formula & space group & case & method & remark & result & experiment \\
\hline
HgZnSe$_2$(10$\bar{1}$0) surface & P6$_3$mc & t$_{film}$ = 10.8 Å & r2SCAN+D3(BJ) & - & calculated smallest direct gap 0.814 eV & - \\
scheelite SrWO$_4$ & I4$_1$/a & - & WC & doubtful: it includes the strain energy of another functional's geometry & formation energy -2.80 eV per atom & formation enthalpy -398.3 kcal/mol (298 K) \\
HfTi3S8 & Cmmm & - & GGA-PBEsol & doubtful: it includes the strain energy of another functional's geometry & formation energy -1.29 eV per atom & - \\
CuBiTeSe & Pmc2$_1$ & - & GGA-PBE & - & formation energy -0.15 eV per atom & - \\
BaCaHfSnO$_6$ & I$\bar{4}$ & - & r2SCAN+D3(BJ)-ATM & doubtful: the cell and its end members may not have kept one structure & energy of mixing from BaCaHf2O6 and BaCaSn2O6 in the I-42m structure -11.44 meV/atom & - \\
ThCr2Si2-type SrCo2P2 & I4/mmm & - & SevenNet-0 (machine-learned potential) & - & volume 16.7 Å³ per atom & volume 16.71 Å³/atom (diffraction) \\
CuAu-ordered GaAlAs$_2$ & - & - & PET-MAD-S 1.6 (machine-learned potential) & - & volume 22.9 Å³ per atom & - \\
TiW$_2$(100) surface & C2/m & t$_{film}$ = 11.8 Å & GGA-PBE & - & surface energy 2.90 J/m² & - \\
Ge$_2$BiSbTe$_5$ & Cm & - & PET-OMat-S (machine-learned potential) & - & volume 33.3 Å³ per atom & - \\
MgZnF$_4$(100) surface & Cmmm & t$_{film}$ = 10.1 Å & GGA-PBEsol & doubtful: it includes the strain energy of another functional's geometry & surface energy 0.56 J/m² & - \\
GeSb$_2$Se$_2$Te$_2$ & R3m & two-dimensional (2D) nanosheet, thickness of 2 layers & HSE & doubtful: the step to a band edge, which was taken from another method's bands, may not hold here & electron affinity 5.14 eV & - \\
beta-GaAlO3 & C2/m & (100) surface, 17.7 Å film & GGA-PBE & - & ionization energy 6.82 eV & - \\
MgCd$_2$C$_3$N$_6$ & C2/m & - & GGA-PBEsol & - & volume 12.3 Å³ per atom & - \\
ZrTi$_3$N$_4$ & Cmmm & - & rSCAN & - & calculated band gap 0.00 eV & - \\
Ba$_2$PdO$_3$(100) surface & Immm & t$_{film}$ = 5.8 Å & r²SCAN & - & work function 2.91 eV & - \\
FeB-type TiSi(010) surface & Pnma & t$_{film}$ = 7.2 Å & GGA-PBE & doubtful: it includes the strain energy of another functional's geometry & surface energy 1.94 J/m² & - \\
In$_3$Sn$_2$(110) surface & C2/m & t$_{film}$ = 4.6 Å & GGA-PBE & doubtful & density of states within about 0.2 eV of the Fermi level 0.487 states/eV per atom & - \\
ZnGeN$_2$(11$\bar{2}$0) surface & R3m & t$_{film}$ = 4.8 Å & r2SCANh & - & ionization energy 6.22 eV & - \\
CaCu2Si2 & I4/mmm & (100) surface, 6.1 Å film & DFT-LDA & - & density of states within about 0.2 eV of the Fermi level 0.363 states/eV per atom & - \\
HfThSi$_2$O$_8$(100) surface & I$\bar{4}$m2 & t$_{film}$ = 3.4 Å & GGA-PBEsol & - & ionization energy 6.99 eV & - \\
CuIn$_2$ & C2/m & - & GGA-PBE & - & lattice constant a 5.592 Å; lattice constant b 3.582 Å; lattice constant c 6.478 Å; density 7.508 g/cm³; mean distance to the nearest neighbour 2.721 Å; β of the conventional cell 92.06 ° & - \\
In$_3$GaN$_3$As(11$\bar{2}$0) surface & P3m1 & t$_{film}$ = 3.6 Å & GGA-PBEsol & - & electron affinity 4.02 eV & - \\
antiperovskite Co$_3$InN & - & - & GGA-PBEsol & - & density of states within about 0.4 eV of the Fermi level 0.783 states/eV per atom; spin polarisation near the Fermi level -36.39 %; highest zone-centre vibration of the computed cell 630.2 cm⁻¹; largest spin moment on one atom 0.820 μB & - \\
Zr2S3Se & P3m1 & neutral S vacancy (site 2 of 3), 24-atom cell & DFT-LDA & doubtful: the moment doesn't fit the electron count, so bands are partly filled on this k-mesh & net spin moment of the cell 1.664 μB; largest spin moment on one atom 0.454 μB & - \\
Sn$_2$Cd$_2$SSe$_3$ & Pm & - & rev-vdW-DF2 & - & density of states within about 0.4 eV of the Fermi level 0.137 states/eV per atom & - \\
Sc2BiO4Br & P4/mmm & - & GGA-PBE & without LO-TO splitting & highest zone-center phonon 486 cm⁻¹ & - \\
Ga$_6$P$_2$NAs$_3$ & P31m & - & GGA-PBE & - & volume 20.4 Å³ per atom & - \\
PtCu$_3$(010) surface & C2/m & t$_{film}$ = 4.1 Å & r2SCAN+rVV10 & - & work function 4.74 eV & - \\
LiNbO3-type GaFeO$_3$ & - & - & r2SCAN+rVV10 & not the ground state & largest spin moment on one atom 4.141 μB & GaFeO3 (Pc2_1n, Pna21): ordered moment 3.9 μB (for Fe, Fe1 site) \\
NaSbSeTe & Pmn2$_1$ & - & PBE+D3(BJ) & - & calculated smallest direct gap 0.274 eV & - \\
MgZnSnO4 & Imma & - & GGA-PBEsol & doubtful & hole mass (harmonic mean over directions) 2.170 m_e & - \\
Sr$_2$H$_3$I(11$\bar{2}$0) surface & P$\bar{3}$m1 & t$_{film}$ = 4.2 Å & r²SCAN & doubtful: it includes the strain energy of another functional's geometry & surface energy 0.42 J/m² & - \\